DFT results

GGA-PBEsol run on trigonal indium gallium aluminum nitride (InGaAlN3) (P3m1), (11-20) slab, slab thickness = 6.5 Å finished: surface energy = 1.62 J/m²
PBE+D3(BJ) run on hexagonal Ga2SeS (P6_3mc), two-dimensional crystal, N = 3 layers finished: mean distance to the nearest neighbour = 2.419 Å, height between the outermost atoms = 20.47 Å, mean spacing of the layers = 7.861 Å
optB88-vdW run on monoclinic SnGeSe4 (P2/m) (remark: doubtful: it includes the strain energy of another functional's geometry) finished: formation energy = -0.20 eV per atom
GGA-PBE run on monoclinic cadmium zinc telluride (CdZnTe2) (Cm), (010) slab, slab thickness = 8.8 Å finished: electron affinity = 3.60 eV
GGA-PBEsol run on orthorhombic gallium aluminum phosphide (Ga2Al3P5) (Imm2), neutral phosphorus-on-gallium antisite defect (PGa), 30-atom cell, μi = μi(pure element) finished: formation energy = 2.54 eV
MEAM (force field) run on FeCo2Ni3 (C2/m) finished: bulk modulus = 216 GPa
GGA-PBEsol run on hexagonal gallium vanadium carbide (GaVC2) (P6_3mc) finished: volume = 12.0 Å³ per atom
r2SCAN+rVV10 run on (110)-oriented cubic zirconium nitride fluoride surface (F-43m), slab thickness = 9.1 Å finished: ionization energy = 5.04 eV
r²SCAN run on monoclinic Al3Ga2As3Sb2 (Cm), neutral vacant arsenic site (VAs) (site 3 of 3), 30-atom cell, μi = μi(pure element) (remark: doubtful: it includes the strain energy of another functional's geometry) finished: formation energy = 3.41 eV
r²SCAN run on rhombohedral potassium zinc arsenide (K4ZnAs2) (R-3m), (11-20) slab, slab thickness = 11.4 Å (remark: doubtful: it includes the strain energy of another functional's geometry) finished: surface energy = 0.32 J/m²
GGA-PBEsol run on (110)-oriented tetragonal potassium bismuth sulfide surface (P4/mmm), slab thickness = 8.9 Å finished: calculated band gap = 0.00 eV; vs lab value: KBiS2 (R-3m): optical gap 1.55 eV (at room temperature, by diffuse reflectance, on a powder)
MACE-MPA-0 (machine-learned potential) run on orthorhombic SiGe7 (Pmm2), neutral vacant germanium site (VGe) (site 5 of 5), 32-atom simulation cell, Si-rich chemical potentials finished: formation energy = 2.24 eV
PET-OMat-S (machine-learned potential) run on Mg4CdZnO6 (P-3m1), Al substituting for Zn, 1 in 4 finished: substitution energy = -2.22 eV
LDA run on B20 NiSi (P213), (001) surface, 6.7 Å film finished: work function = 4.75 eV; vs lab value: NiSi (Pnma): work function 4.84 eV (approximate value)
rSCAN run on monoclinic Te2S (C2) (remark: doubtful: it includes the strain energy of another functional's geometry) finished: energy of mixing from S and Te in the P3121 structure = 28.73 meV/atom
GGA-PBEsol run on cubic ruthenium cobalt zinc germanide (RuCoZnGe) (F-43m), (110) slab, slab thickness = 6.2 Å finished: surface energy = 1.81 J/m²
HSE run on (11-20)-oriented trigonal Al2NP surface (P3m1), slab thickness = 5.2 Å finished: ionization energy = 5.88 eV
SevenNet-0 (machine-learned potential) run on (010)-oriented monoclinic hafnium oxide surface (P2_1/c), slab thickness = 10.3 Å finished: surface energy = 2.30 J/m²
GGA-PBEsol run on ZnSnAsSb (R3m), (11-20) surface, 4.3 Å film finished: electron affinity = 4.27 eV
rSCAN run on wurtzite AlP (P63mc), (11-20) surface, 15.5 Å film (remark: doubtful: it includes the strain energy of another functional's geometry) finished: surface energy = 0.94 J/m²
GGA-PBEsol run on Ti2TaNbAl12 (Pmmm) finished: density of states within about 0.4 eV of the Fermi level = 0.311 states/eV per atom
PET-OMAD-S (machine-learned potential) run on (001)-oriented monoclinic OsSbSe surface (P2_1/c), slab thickness = 8.9 Å finished: surface energy = 1.18 J/m²
GGA-PBE run on Hf3Ti2MoN6 (P-62m) (remark: doubtful: it includes the strain energy of another functional's geometry) finished: formation energy = -1.51 eV per atom
GGA-PBE run on (100)-oriented TiAl3-type Ga3Nb surface, slab thickness = 9.4 Å finished: density of states within about 0.2 eV of the Fermi level = 0.472 states/eV per atom